DFT results

Q: What does PET-OMAD-S (machine-learned potential) give for zinc-blende copper iodide?
A: The bulk modulus is 49 GPa.
Experiment gives it a bulk modulus of 36.6 GPa (powder, high-pressure neutron diffraction).

Task: estimate the PBEsol result for AlB2-type niobium diboride.
Answer: bulk modulus 302 GPa

Task: estimate the PBEsol result for tetragonal Rh2KP2 in I4/mmm, #139.
Answer: bulk modulus 60 GPa

Q: What does PBEsol give for gray tin (tin) (-1.6% axial strain in the [110] direction)?
A: The bulk modulus is 44 GPa.
In the lab, unstrained Sn (diamond cubic (alpha), Fd-3m) shows a bulk modulus of 43 GPa.

Q: What does PBEsol give for 3C-elemental silver?
A: The bulk modulus is 118 GPa.
In experiments on it, the bulk modulus is 104 GPa (single crystal, 300 K, ultrasonic pulse-echo).

Task: estimate the PET-OMAD-S (machine-learned potential) result for MgCdBeS3 in P3m1.
Answer: bulk modulus 64 GPa

Task: estimate the PBEsol result for 3C-gallium(III) phosphide ((111)-plane biaxial strain: -3%).
Answer: bulk modulus 103 GPa
Experimentally, unstrained GaP (zincblende, F-43m) has a bulk modulus of 88.7 GPa.

Q: What does r2SCAN give for tetragonal Ir3Ni in P4/mmm, #123?
A: The bulk modulus is 334 GPa.

Q: What does r2SCAN give for cubic AlTi3Ge in Pm-3m, #221?
A: The bulk modulus is 97 GPa.

Q: What does PBEsol give for zinc-blende boron phosphide in F-43m, #216 (-3% axial strain in the [111] direction)?
A: The bulk modulus is 185 GPa.
In experiments on unstrained BP (cubic, F-43m), the bulk modulus is 165 GPa.

Task: estimate the PBEsol result for tetragonal GaInCdTe4 in I-4, #82.
Answer: bulk modulus 29 GPa

Task: estimate the PET-OMAD-S (machine-learned potential) result for tetragonal AlGa2As3 in I-4m2, #119.
Answer: bulk modulus 65 GPa

Task: estimate the PET-OMat-S (machine-learned potential) result for cubic ZnNaP in F-43m, #216.
Answer: bulk modulus 47 GPa

Q: What does r2SCAN give for tetragonal HfTaC2 in P4/mmm, #123?
A: The bulk modulus is 292 GPa.

Task: estimate the PBEsol result for rhombohedral sodium indate in R-3m, #166 ((0001)-plane biaxial strain: +2.4%).
Answer: bulk modulus 85 GPa

Task: estimate the PBEsol result for tetragonal Rh2CaP2 in I4/mmm, #139.
Answer: bulk modulus 151 GPa

Task: estimate the PBEsol result for monoclinic niobium diantimonide in C2/m, #12.
Answer: bulk modulus 109 GPa

Task: estimate the PET-OMAD-S (machine-learned potential) result for B3 beryllium selenide.
Answer: bulk modulus 76 GPa
As measured, it has a bulk modulus of 92.2 GPa (zinc blende (B3), powder, 300 K).

Task: estimate the SevenNet-0 (machine-learned potential) result for trigonal AlCuAg in P3m1, #156.
Answer: bulk modulus 106 GPa

Q: What does PBEsol give for face-centered cubic iridium?
A: The bulk modulus is 387 GPa.
Experimentally, it has a bulk modulus of 357 GPa.

Task: estimate the PBEsol result for anatase titania.
Answer: bulk modulus 190 GPa
Experimentally, it has a bulk modulus of 178 GPa (powder, high-pressure X-ray diffraction).

Q: What does PET-OMAD-S (machine-learned potential) give for tetragonal titanium aluminide in I41/amd, #141?
A: The bulk modulus is 105 GPa.
When TiAl (γ, P4/mmm) is measured, the bulk modulus is 110 GPa (298 K).

Task: estimate the PBEsol result for tetragonal Co2IrTa in P4/mmm, #123.
Answer: bulk modulus 299 GPa

Task: estimate the LDA result for cubic AlRu2Mo in Fm-3m, #225.
Answer: bulk modulus 279 GPa

Q: What does r2SCAN give for hexagonal MoTa2N3 in P-6m2, #187?
A: The bulk modulus is 358 GPa.

Q: What does PET-OMAD-S (machine-learned potential) give for defect chalcopyrite cadmium gallium selenide?
A: The bulk modulus is 36 GPa.
In the lab, it shows a bulk modulus of 42 GPa (defect chalcopyrite, high-pressure X-ray diffraction).

Q: What does PBEsol give for tetragonal WTaZr2N2 in P4mm, #99?
A: The bulk modulus is 170 GPa.

Q: What does PBEsol give for Zr2CN in P4/mmm?
A: The bulk modulus is 254 GPa.

Task: estimate the PBEsol result for rutile SnO2 in P42/mnm (-3% biaxial strain in the (001) plane).
Answer: bulk modulus 231 GPa
As measured, unstrained SnO2 (cassiterite, P42/mnm) has a bulk modulus of 218 GPa (isothermal).

Q: What does PET-OMAD-S (machine-learned potential) give for SiC in P-6m2?
A: The bulk modulus is 192 GPa.
Measurements on SiC (β, F-43m) find a bulk modulus of 220 GPa.

Q: What does r2SCAN give for hexagonal Pt5Li in P6/mmm, #191?
A: The bulk modulus is 179 GPa.

Task: estimate the r2SCAN result for tetragonal CuRuW2 in I4/mmm, #139.
Answer: bulk modulus 285 GPa